Formula, Symmetry, System, Functional, Calculated max. energy gap near EF [eV], Calculated highest occupied to lowest unoccupied eigenvalue gap [eV], observed
Ca2H3Br, P-3m1, "neutral interstitial Ca (Ca_i), 54-atom cell", PBEsol+D3(BJ), 1.404, 0.263, -
rhombohedral BiAlO3, -, "Al-site P (PAl), 1 in 8", r2SCAN+rVV10, 1.944, 1.944, -
BaZnCr2O8, R-3, "neutral Zn vacancy (VZn), 48-atom cell", r2SCAN+rVV10, 2.782, 0.000, -
Al2BP2As, P3m1, -, LDA, 1.028, 1.028, -
cesium hexaiodotellurate, Fm-3m, "I-site Br (BrI), 1 in 24", r2SCANh, 2.081, 2.081, "undoped Cs2TeI6 (Fm-3m): optical gap 1.5 eV (powder, 300 K, UV-visible absorption onset)"
wurtzite zinc telluride, -, -, GW (G0W0@r2SCAN), 2.459, 2.459, "ZnTe (P63mc): band gap 2.3 eV (nanostructure, micro-photoluminescence of single nanowires at room temperature)"
Sr5O4, I4/m, "Ca substituting for Sr (5-fold site), 1 in 20", r²SCAN, 2.148, 0.076, -
ordered In0.25Ga0.75N, Pmm2, -, B1WC, 1.988, 1.988, "In0.25Ga0.75N (alloy, wurtzite, P63mc): band gap 2.71 eV (film, spectroscopic ellipsometry)"